Computed values

TaNb2VO10 in Pm
functional: DFT-PBEsol
remark: doubtful
electron effective mass m*: 2.15 m_e

B2S2Te in I41md, -3.6% uniaxial strain along [110]
functional: MS2
theoretical minimum direct band gap: 2.075 eV

CsCl-type CoGa
functional: DFT-PBE
cell volume per atom: 12.1 Å3/atom
experiment: volume 11.92 Å³/atom (diffraction)

maldonite (Au2Bi)
functional: DFT-PBE
cell volume per atom: 22.0 Å3/atom
experiment: volume 20.87 Å³/atom (diffraction)

AlInAsSb in Pmm2, #25, on the lattice of AlInPSb
functional: DFT-PBE
theoretical minimum direct band gap: 0.213 eV

Ge2ZrTiO6 in R3m, +2.4% uniaxial strain along [0001], other dimensions held
functional: hybrid DFT (HSE06)
theoretical minimum direct band gap: 3.717 eV

Ge4SnS3Te2 in I4mm
functional: DFT (LDA)
cell volume per atom: 22.8 Å3/atom

Fe4CoPd2Ni in R3m, #160
functional: MACE-MPA-0 (machine-learned potential)
E_f: 0.06 eV/atom

Fe3GeS4O in P-6m2, #187
functional: DFT-PBEsol
magnetization M: 1.22 μ_B/atom

TiSiC2 in P3m1, #156, P3m1 order with 38% unlike pairs
functional: DFT-PBEsol
remark: doubtful: it includes the strain energy of another functional's geometry
energy per atom referenced to the P3m1-ordered phase with 25% unlike pairs: 18.21 meV per atom

pyrochroite MnH2O2 in P-3m1, #164
functional: r2SCAN+rVV10
remark: not the ground state
ρ: 3.422 g/cc
average nearest-neighbor distance: 1.213 Å
unit-cell edge length a: 3.306 Å
cell parameter along the c axis: 4.561 Å
mean Mn-site bond distance (CN = 6): 2.190 Å
experiment: density 3.258 g/cm³ (pyrochroite, 291 K, specific gravity), a = 3.322, c = 4.734 Å (pyrochroite)

hexagonal PdTe
functional: hybrid DFT (HSE06)
theoretical band gap E_g: 0.00 eV
experiment: band gap 0 eV (NiAs type, a metal, no gap)

Cd7S2Se5 in R3m, #160
functional: MACE-MPA-0 (machine-learned potential)
cell volume per atom: 29.1 Å3/atom

ordered CGe0.5Si0.5 in C2/m, #12
functional: vdW-DF-cx
N(E) within ~0.2 eV of E_F: 0.239 states/eV per atom

Sc2In in P63/mmc, #194
functional: DFT-PBEsol
cell volume per atom: 22.2 Å3/atom

LaLuO3 in P63/mmc, on the lattice of YLuO3
functional: DFT-PBE
theoretical minimum direct band gap: 3.650 eV
experiment: LaLuO3 (Pnma): optical gap 5.6 eV (at an unstated temperature, on a single crystal)

ordered Sn0.5Si0.5C in P3m1, #156, -2.25% biaxial strain in the (0001) plane
functional: DFT-PBEsol
cell volume per atom: 12.6 Å3/atom

FeCo2Te4 in C2/m, #12, at 5 GPa
functional: DFT-PBEsol
magnetization M: 0.18 μ_B/atom

L10 NiFe in P4/mmm, #123, +3% uniaxial strain along [001], other dimensions held
functional: revPBE
N(E) within ~0.2 eV of E_F: 0.684 states/eV per atom
average Fermi velocity: 4.508 10⁵ m/s
spin polarization near E_F: -51.13 %
maximum site-projected spin moment: 2.733 μ_B
strain-induced change in total energy: 10.08 meV per atom
uniaxial stress (+ tensile, − compressive): 7.095 GPa
experiment: unstrained Fe0.5Ni0.5 (alloy, Fm-3m): ordered moment 2.54 μB (single crystal, for Fe, 300 K, disordered, neutron scattering)

BaAu2Se2 in I4/mmm, #139
functional: PET-OMAD-S (machine-learned potential)
bulk modulus K: 66 GPa

Bi2Te2ClI in P3m1, #156
functional: PET-OMAD-S+D3(BJ) (machine-learned potential)
cell volume per atom: 32.2 Å3/atom

Ge6SSe3Te2 in Pm, #6
functional: HSE06@PBE
theoretical minimum direct band gap: 0.500 eV

YAlSe3 in R32, #155, -3% biaxial strain in the (0001) plane, other dimensions held
functional: DFT-PBEsol
average nearest-neighbor distance: 2.570 Å
min. Al–1NN distance: 2.521 Å
d_max from Al to its first coordination shell: 2.568 Å

TlSbO3 in R-3, #148, on the lattice of BiSbO3
functional: DFT (r2SCAN)
average nearest-neighbor distance: 2.107 Å
mean Tl-site bond distance (CN = 6): 2.388 Å